First-principles data

According to GFN1-xTB (tight binding), Ge4SiSn7 (No. 156) (remark: without LO-TO splitting) has a highest phonon wavenumber at q = 0 (without LO–TO splitting) of 266 cm^-1.
At the LDA level, LiOSeY (No. 160) shows a conduction-band effective mass of 0.49 m_e.
At the PBEsol level, In3Sb2 (No. 164) shows a calculated band gap of 0.00 eV.
Measurements on unstrained PtSb2 (Pa-3) find a volume of 22.28 Å³/atom (diffraction). At the PBEsol level, pyrite-type PtSb2 (Pa-3) (-1.5% biaxial strain in the (001) plane) shows an atomic volume of 22.0 A^3/atom.
According to r2SCAN, Ge3Si (No. 156) (+2% biaxial strain in the (0001) plane) has a cell parameter a of 4.027 Å, a lattice parameter c of 6.492 Å, a density ρ of 4.479 g/cm³, a ⟨dNN⟩ of 2.439 Å, a shortest center-to-vertex distance in the Ge coordination polyhedron of 2.419 Å and a first-shell Ge bond distance (max.) of 2.476 Å.
At the r2SCAN level, Al3As2GaP2 (No. 38) (at 6 GPa) shows an atomic volume of 20.3 A^3/atom.
At the PBEsol level, TiZrB4 (P6/mmm) shows a bulk modulus K of 256 GPa.
At the HSE06 level, Ag2CuAl (P4mm) (remark: without LO-TO splitting) shows a highest phonon wavenumber at q = 0 (without LO–TO splitting) of 248 cm^-1.
As measured, unstrained Y2BiO2 (I4/mmm) has a band gap of 0 eV (a metal, no gap). At the HSE06 level, Y2BiO2 (I4/mmm) (+2.4% biaxial strain in the (100) plane) shows a calculated band gap of 0.00 eV.
According to r2SCAN, O4Sc5Y3 (No. 5) has an atomic volume of 17.3 A^3/atom.
At the PBEsol level, Ba2H7Mn (No. 8) shows a bulk modulus K of 41 GPa.
According to PBEsol, PbSb2O6-type CaSb2O6 (P-31m) (-4.5% biaxial strain in the (0001) plane, other dimensions held) has a ⟨dNN⟩ of 2.004 Å, a shortest center-to-vertex distance in the Sb coordination polyhedron of 1.969 Å and a first-shell Sb bond distance (max.) of 1.969 Å.
At the PBEsol level, RbMgBiCl6 (P312) (remark: without LO-TO splitting) shows a highest phonon wavenumber at q = 0 (without LO–TO splitting) of 283 cm^-1.
At the r2SCAN level, Au3NbTe4 (P-43m) (-1% biaxial strain in the (110) plane) shows an atomic volume of 30.5 A^3/atom.
At the PET-MAD-S 1.6+D3(BJ) (machine-learned potential) level, alpha-PbO2-type GeO2 (Pbcn) (-0.75% biaxial strain in the (001) plane) shows an E(ε) − E(0) of 1.567 meV/atom and an average in-plane normal stress (+ tensile, − compressive) of -3.709 GPa.
According to HSE06, Be2Li2PSb (No. 99) (remark: without LO-TO splitting) has a highest phonon wavenumber at q = 0 (without LO–TO splitting) of 561 cm^-1.
According to LAK, B2 AlRu (No. 221) (+3% shear strain between [001] and [110]) has an electronic density of states near the Fermi level (within about 0.2 eV) of 0.785 states/eV per atom, an average Fermi velocity of 5.622 10⁵ m/s, an E(ε) − E(0) of 4.843 meV/atom and a shear stress σs of 3.795 GPa.
According to vdW-DF-C09, Al3Ru2 (No. 139) (+3.38% shear strain between [100] and [001]) has an electronic density of states near the Fermi level (within about 0.2 eV) of 0.285 states/eV per atom, an E(ε) − E(0) of 5.798 meV/atom and a shear stress σs of 3.960 GPa.
According to PET-MAD-S 1.6 (machine-learned potential), VNb3C2P2 (P3m1) (remark: without LO-TO splitting) has a highest phonon wavenumber at q = 0 (without LO–TO splitting) of 570 cm^-1.
According to HSE06, Be2MgS2Se (No. 9) (-2.4% uniaxial strain along [001]) (remark: without LO-TO splitting) has a highest phonon wavenumber at q = 0 (without LO–TO splitting) of 569 cm^-1.
At the PBEsol level, WMoIrPt (Pmmm) shows a polycrystalline transverse sound velocity of 3.216 km s⁻¹ and a Debye temperature ΘD from the average sound velocity of 433.5 K.
According to PBEsol, Nb5Zr (No. 65) has a calculated band gap of 0.00 eV.
At the PBEsol level, BaMg2S2Se (No. 71) shows a low-frequency dielectric constant of 14.9.
According to PET-MAD-S 1.6 (machine-learned potential), AcBrS (No. 129) (-1.2% uniaxial strain along [001]) has an atomic volume of 31.2 A^3/atom.